First-principles data

| Compound | Symmetry | System | Functional | Remark | Result | experiment |
|---|---|---|---|---|---|---|
| NiAs-type IrSn | P63/mmc | at 1.5 GPa | r²SCAN+SOC | - | mean atomic volume 19.3 Å³/atom | IrSn (P63/mmc) at ambient pressure: volume = 19.05 Å³/atom (diffraction) |
| MoTa₂N₃ | R32 | -1% uniaxial strain along [0001] | HISS | - | mean atomic volume 10.3 Å³/atom | - |
| InMn₂C₂ | Cmmm | - | BEEF-vdW | not the ground state | net spin moment 1.29 μ_B/atom | - |
| HgBaAsH | P4/nmm | - | MGGAC | - | DOS near E_F (about ±0.2 eV) 0.058 states/eV per atom | - |
| VLa₂ZnO₆ | R-3 | - | HSE | - | calculated energy band gap 2.76 eV | - |
| ZnCo₂Nb | Fm-3m | - | r²SCAN | - | DOS near E_F (about ±0.2 eV) 0.473 states/eV per atom; mean magnitude of the group velocity on the Fermi surface 3.170 10⁵ m/s; spin polarisation of the electronic states near the Fermi level 66.14 %; largest atomic spin magnetic moment 0.794 Bohr magnetons | - |
| Sn₂Cd₂SSe₂Te | Pmm2 | - | r²SCAN+SOC | - | calculated energy band gap 0.00 eV | - |
| MgCd2O3 | P-3m1 | -1.5% biaxial strain in the (0001) plane | GGA-PBEsol | - | mean atomic volume 11.6 Å³/atom | - |
| PbZnSeTe | R3m | - | GGA-PBEsol | - | CBM effective mass 0.46 m₀ | - |
| CdCu₂SiSTe₃ | Cm | - | TPSS | - | calculated energy band gap 0.57 eV | - |
| Al₂RbCsS₄ | C2 | - | r²SCAN | - | lattice parameter a 7.468 Å; unit-cell parameter b 12.11 Å; length of lattice vector c 5.766 Å; crystal density 2.766 g/cm³; ⟨d_NN⟩ 2.595 Å; ∠(a, c) of the conventional cell 112.7 ° | - |
| Ga2NAs | P3m1 | - | SevenNet-0 (machine-learned potential) | without LO-TO splitting | top zone-centre optical mode 459 1/cm | - |
| Nb₅TaS₆ | P-31m | +3% biaxial strain in the (0001) plane | r²SCAN | - | mean atomic volume 16.1 Å³/atom | - |
| RuNbSi | P-6m2 | - | r²SCAN+rVV10 | - | DOS near E_F (about ±0.2 eV) 0.489 states/eV per atom; mean magnitude of the group velocity on the Fermi surface 5.693 10⁵ m/s | - |
| lithium niobate-type zinc metagermanate | - | -1% uniaxial strain along [11-20] | HSE | - | calculated E_g (direct) 3.701 eV | - |
| Hf₃Ge₃N₈ | R-3m | +3% biaxial strain in the (11-20) plane | optB86b-vdW | - | calculated E_g (direct) 1.423 eV | - |
| Mg5ZnTe6 | P-31m | - | r²SCAN | - | mean atomic volume 25.9 Å³/atom | - |
| Zr8ZnCdGa2 | P422 | - | LDA | - | calculated energy band gap 0.00 eV | - |
| Ti₂Ba₃Se₆ | I4/mmm | on the lattice of Ba3Ti2S6 | GGA-PBEsol | without LO-TO splitting | top zone-centre optical mode 350 1/cm | - |
| B4AsSb3 | R3m | - | HSE | - | calculated energy band gap 1.22 eV | - |
| Cd₄As₅P₃ | P2 | - | PET-OMAD-S (machine-learned potential) | - | mean atomic volume 23.6 Å³/atom | - |
| AlGa₄P₂As₃ | R3m | +1.5% biaxial strain in the (0001) plane | HSE | - | lattice parameter a 4.016 Å; length of lattice vector c 48.16 Å; crystal density 4.388 g/cm³; ⟨d_NN⟩ 2.419 Å; shortest bond length from P to its first coordination sphere 2.370 Å; maximum first-shell bond length around phosphorus 2.431 Å | - |
| Al₄Fe₆MnHf | C2/m | - | MACE-MPA-0 (machine-learned potential) | - | elastic-constant Debye temperature T_D 436.4 K | - |
| Mo₅Nb | Cmmm | on the lattice of VMo5 | HSE | - | calculated energy band gap 0.00 eV | - |